Simulation summary

DFT-PBE predicts that CoFe4Ni (Pm) has a DOS within ~0.2 eV of EF of 0.884 states/eV per atom, an electron spin polarization in an energy window around EF of -41.20 % and a largest local magnetic moment (spin contribution) of 2.547 μB. vdW-DF predicts that S2Se2TaW (P-6m2) has a DOS within ~0.2 eV of EF of 0.431 states/eV per atom. DFT-PBE predicts that Au2GaAl3 (Pmmm) (at 9 GPa) has a DOS within ~0.2 eV of EF of 0.371 states/eV per atom. GFN1-xTB (tight binding) predicts that C5Si4Ta (P3m1) (ε_biax = -0.75% in the (0001) plane) has a DOS within ~0.2 eV of EF of 0.361 states/eV per atom, a strain energy Es of 1.805 meV atom⁻¹ and an average in-plane stress (σxx + σyy)/2 (tensile > 0) of -3.127 GPa. DFT-PBEsol gives TlCN2 (P63/mmc) (remark: doubtful) a DOS within ~0.2 eV of EF of 0.236 states/eV per atom. rev-vdW-DF2 predicts that Ge3LaRh (I4mm) (using the LaRhSi3 cell parameters) has a DOS within ~0.2 eV of EF of 0.306 states/eV per atom. DFT-PBEsol predicts that CoFe (R-3m) (remark: doubtful) has a DOS within ~0.2 eV of EF of 1.119 states/eV per atom and an electron spin polarization in an energy window around EF of -56.35 %. DFT-PBE predicts that rock-salt CTi (Fm-3m) (under 5 GPa) has a DOS within ~0.2 eV of EF of 0.146 states/eV per atom. LAK predicts that FePt3 (Pm-3m) (using the Ni3Fe cell parameters) has a DOS within ~0.2 eV of EF of 0.648 states/eV per atom, an average Fermi velocity of 4.939 10⁵ m/s, an electron spin polarization in an energy window around EF of -36.15 % and a largest local magnetic moment (spin contribution) of 3.240 μB. In the lab, unstrained FePt3 (Cu3Au type, Pm-3m) shows an ordered moment of 3.3 μB (for Fe, atomically ordered, neutron diffraction). optB86b-vdW gives AuCuSi4Ti2 (P-4m2) (under 15 GPa) a DOS within ~0.2 eV of EF of 0.430 states/eV per atom. revPBE gives rock-salt CZr (Fm-3m) a DOS within ~0.2 eV of EF of 0.151 states/eV per atom and an average Fermi velocity of 5.648 10⁵ m/s. DFT-PBE predicts that InPb (R-3m) has a DOS within ~0.2 eV of EF of 0.467 states/eV per atom and an average Fermi velocity of 11.44 10⁵ m/s. DFT-PBE predicts that HfIr2NiSi4 (Pm) ((010) in-plane biaxial strain of +1.6%, no out-of-plane cell relaxation) has a DOS within ~0.2 eV of EF of 0.522 states/eV per atom, a strain energy Es of 7.320 meV atom⁻¹ and an average in-plane stress (σxx + σyy)/2 (tensile > 0) of 4.825 GPa. PW91 predicts that NbO6Pb2Zr (I4mm) has a DOS within ~0.2 eV of EF of 0.374 states/eV per atom. DFT-PBEsol predicts that YGa2 (P6/mmm) has a DOS within ~0.2 eV of EF of 0.413 states/eV per atom, an average Fermi velocity of 6.379 10⁵ m/s, a shear modulus (VRH average) of 59.11 GPa, a VRH-averaged elastic modulus E of 142.8 GPa, an elastic tensor component C11 of 191.2 GPa and an elastic tensor component C12 of 55.77 GPa. SCAN gives Ru (remark: doubtful) a DOS within ~0.2 eV of EF of 0.744 states/eV per atom. DFT-PBEsol predicts that Al3NiRu (I4mm) has a DOS within ~0.2 eV of EF of 0.321 states/eV per atom. DFT-PBE predicts that L10 NiFe (P4/mmm) (at 6 GPa) has a DOS within ~0.2 eV of EF of 0.623 states/eV per atom, an average Fermi velocity of 4.615 10⁵ m/s, an electron spin polarization in an energy window around EF of -36.94 % and a largest local magnetic moment (spin contribution) of 2.599 μB. In the lab, NiFe (alloy, Fm-3m) at ambient pressure shows an ordered moment of 2.6 μB (for Fe, neutron diffuse scattering). DFT-PBE gives AlB2-type B2Ta a DOS within ~0.2 eV of EF of 0.325 states/eV per atom and an average Fermi velocity of 8.842 10⁵ m/s. DFT (LDA) gives BaAlS2F (P4/mmm) (remark: doubtful) a DOS within ~0.2 eV of EF of 0.017 states/eV per atom. DFT (LDA) gives GeSi3C3Sn (P3m1) (+0.8% uniaxial strain along [11-20]) a DOS within ~0.2 eV of EF of 0.128 states/eV per atom. DFT (LDA) predicts that ReTe4W (P-6m2) (under 4 GPa) has a DOS within ~0.2 eV of EF of 0.627 states/eV per atom. PW91 predicts that CuHf (Cm) has a DOS within ~0.2 eV of EF of 0.848 states/eV per atom. DFT-PBE predicts that AsBiMnTi (P3m1) (using the MnTiAsSb cell parameters) has a DOS within ~0.2 eV of EF of 0.677 states/eV per atom, an average Fermi velocity of 2.924 10⁵ m/s, an electron spin polarization in an energy window around EF of 19.57 % and a largest local magnetic moment (spin contribution) of 2.915 μB.